First-principles data

MACE-MPA-0 (machine-learned potential) predicts that Ti2CrFe [Fm-3m] has a frequency of the lowest Γ-point optical mode (negative values denote imaginary frequencies) of 221.6 cm^-1.

PBEsol predicts that trigonal GeSn₁₀C [P3m1] has a frequency of the lowest Γ-point optical mode (negative values denote imaginary frequencies) of 22.52 cm^-1.

HSE06 predicts that Cr3Si-type V₃Au has a frequency of the lowest Γ-point optical mode (negative values denote imaginary frequencies) of 101.4 cm^-1.

MACE-MPA-0 (machine-learned potential) predicts that MoPt2-type VNi₂ ((010) plane strained biaxially by +1.6%) has a frequency of the lowest Γ-point optical mode (negative values denote imaginary frequencies) of 146.2 cm^-1.

BLYP predicts that tetragonal BaPtCd₃ [I4mm] has a frequency of the lowest Γ-point optical mode (negative values denote imaginary frequencies) of 54.79 cm^-1.

PBEsol gives GaAl3As3Sb [P3m1] (-2.4% biaxial strain in the (0001) plane) a frequency of the lowest Γ-point optical mode (negative values denote imaginary frequencies) of 40.25 cm^-1.

r2SCAN gives chalcostibite copper antimony disulfide [Pnma] ((001) plane strained biaxially by -1%) a frequency of the lowest Γ-point optical mode (negative values denote imaginary frequencies) of 34.93 cm^-1, an average lattice thermal conductivity at room temperature of 3.344 W/(m·K) and a direction-averaged lattice contribution to the thermal conductivity at room temperature with every element isotopically pure of 3.354 W/(m·K). Measurements on unstrained CuSbS2 (Pnma) find a thermal conductivity of 1.5 W/(m K) (300 K).

PET-OMAD-S (machine-learned potential) gives ZrSi2Ge [I4/mmm] a frequency of the lowest Γ-point optical mode (negative values denote imaginary frequencies) of 109.5 cm^-1.